First-principles data

With LAK, we obtain for Sc₃YAl₂N₆ (P3̄m1, #164) (remark: doubtful: it includes the strain energy of another functional's geometry) an E_f of -1.7 eV atom⁻¹. With sX-LDA, we obtain for Sc₂InAlN₄ (Cmmm, #65) a calculated lowest direct band-gap energy E_dir of 1.869 eV. Calculations on Hg₃AsClI₂ (Pm, #6) with r2SCAN+SOC yield a mean atomic volume of 34 Å³ per atom. Calculations on KCd2GaSe4 (I-4) with r²SCAN yield a calculated lowest direct band-gap energy E_dir of 1.085 eV. With DSH+SOC, we obtain for Cd4Hg2Se2TeS3 (C2) (at 4 GPa) a calculated E_g of 1.4 eV. With r²SCAN, we obtain for GaAlNAs (P2221) (+2% biaxial strain in the (010) plane, other dimensions held) (remark: doubtful: the average over energy may be far from the value at the Fermi level itself, and can even change the other way) a D(E) averaged from about 0.2 eV below to about 0.2 eV above E_F of 0.138 states/eV per atom. Calculations on CdHgZn₂Se₄ (P4̄2m, #111) with vdW-DF2 yield an E_f of -0.5 eV atom⁻¹. With MACE-MPA-0 (machine-learned potential), we obtain for Pb₅CdS₅Se (P3m1, #156) (-1% axial strain in the [0001] direction) a mean atomic volume of 26 Å³ per atom. Calculations on InGaAl4N3P3 (Cm) with SevenNet-l3i5 (machine-learned potential) (remark: without LO-TO splitting) yield a highest optical phonon frequency at Γ of 616 1/cm. Calculations on Al7As5Sb2 (R3m) (at 1.5 GPa) with PET-OMat-S (machine-learned potential) (remark: without LO-TO splitting) yield a highest optical phonon frequency at Γ of 377 1/cm. With mTASK, we obtain for LaSnN₂I (P2₁/m, #11) (at 2 GPa) a calculated E_g of 1.7 eV. Calculations on RbScTe2 (P63/mmc) with PBEsol yield a calculated E_g of 0.7 eV. Calculations on zirconium(IV) sulfide (ZrS₂) (Fd3̄m, #227) with LAK yield a mean atomic volume of 25 Å³ per atom. Calculations on ZrNi₆Al (P4/mmm, #123) ((110) biaxial strain, ε = -3%) with EAM (force field) yield a strain energy per atom of 16.57 meV per atom and a mean biaxial stress (tension positive) of -7.265 GPa. Calculations on MnCoZn4 (P4/mmm) (-3% uniaxial strain along [100]) with HSE06 yield a lowest zone-center optical phonon frequency (negative if imaginary) of 74.04 1/cm. Calculations on La5YAu4Cd2 (I4mm) with r²SCAN yield a calculated E_g of 0.0 eV. Calculations on SnC (R3m) with r²SCAN yield a lowest zone-center optical phonon frequency (negative if imaginary) of 51.54 1/cm. With r²SCAN, we obtain for ruthenium dinitride (RuN₂) (Pnnm, #58) (at 9 GPa) a D(E) averaged from about 0.2 eV below to about 0.2 eV above E_F of 0.322 states/eV per atom. With r²SCAN, we obtain for W₂GeSi₃ (P4/nmm, #129) an E_f of -0.2 eV atom⁻¹. With PBEsol, we obtain for HfTa₂C₂ (C2/m, #12) a calculated E_g of 0.0 eV. With LDA, we obtain for Sn₂Ge₃Se₂Te₃ (Cm, #8) (remark: doubtful: it includes the strain energy of another functional's geometry) an E_f of -0.2 eV atom⁻¹. With RPA@PBEsol, we obtain for CrFe2Rh (I4/mmm) (remark: doubtful: it includes the strain energy of another functional's geometry) an E_f of 0.0 eV atom⁻¹. Calculations on FeAlGa (Fdd2, #43) with SevenNet-0 (machine-learned potential) yield a mean atomic volume of 13 Å³ per atom. With PET-MAD-S 1.6 (machine-learned potential), we obtain for RaSnO3 (Pm-3m) a mean atomic volume of 15 Å³ per atom. Calculations on Ba2CdCu (R3m) (on the lattice of Ba2AgCu) with PBEsol yield a D(E) averaged from about 0.2 eV below to about 0.2 eV above E_F of 0.857 states/eV per atom and an avg. Fermi velocity v_F of 3.856 10⁵ m/s. Calculations on Sc₂HfO (P6₃/mmc, #194) with SevenNet-0 (machine-learned potential) (remark: doubtful: it relaxed to a cell whose proportions differ from the given one's by over 8%) yield a lowest zone-center optical phonon frequency (negative if imaginary) of -355.3 1/cm. Calculations on RuRhGa₂ (P4/mmm, #123) with HSE06 yield a calculated E_g of 0.0 eV. With PET-OMat-S (machine-learned potential), we obtain for TiCoAgCu (P4mm, #99) a second-order elastic constant C44 of 62.80 GPa and a ν_H of 0.369. With PBEsol, we obtain for LaHfAu₂Ga₂ (P6̄m2, #187) a resistivity ρ at 300 K of 44 μΩ cm. With HISS, we obtain for PbSb2O6-type manganese antimonate a magnetic moment per atom of 0.6 μ_B/atom. Experimentally, it has a saturation moment per atom of 0.5444 μB (powder, in a saturating field, 2.4 K, pulsed-field magnetisation up to 25 T). Calculations on magnesium boron nitride (Mg₃BN₃) (P4/mmm, #123) with PBEsol (remark: doubtful) yield a κ_ph ∥ c at room temperature of 10.38 W/m·K. With r²SCAN, we obtain for Ca₄PSbBr₂ (P2/m, #10) a calculated E_g of 1.3 eV.